| Compound | Symmetry | System | lab value | Functional | Volume [Å³/atom] |
|---|---|---|---|---|---|
| BaSrCdAs$_{2}$ | Cmc2$_{1}$ | biaxial ε$_{∥}$ = -1%, (001) plane | - | PET-OMat-S (machine-learned potential) | 31 |
| Tl2FBr | R-3m | - | - | r2SCAN meta-GGA | 28 |
| Cs$_{2}$Rb$_{2}$CdP$_{2}$ | R$\bar{3}$m | - | - | SCAN | 43 |
| MoPt2 | Immm | - | volume = 15.06 Å³/atom (diffraction) | DFT-LDA | 15 |
| PtS2Cl2 | C2/m | - | - | PET-OMAD-S+D3(BJ) (machine-learned potential) | 19 |
| Hf$_{2}$Cu$_{2}$Si$_{2}$AsP | P4mm | - | - | AM05 | 15 |
| Ti$_{4}$Bi$_{2}$Sb$_{5}$As | Amm2 | - | - | HSE06 hybrid DFT | 21 |
| In$_{2}$Al$_{2}$As$_{3}$Sb | R3m | uniaxial strain ε = +1% along [1$\bar{1}$00] | - | r2SCAN meta-GGA | 27 |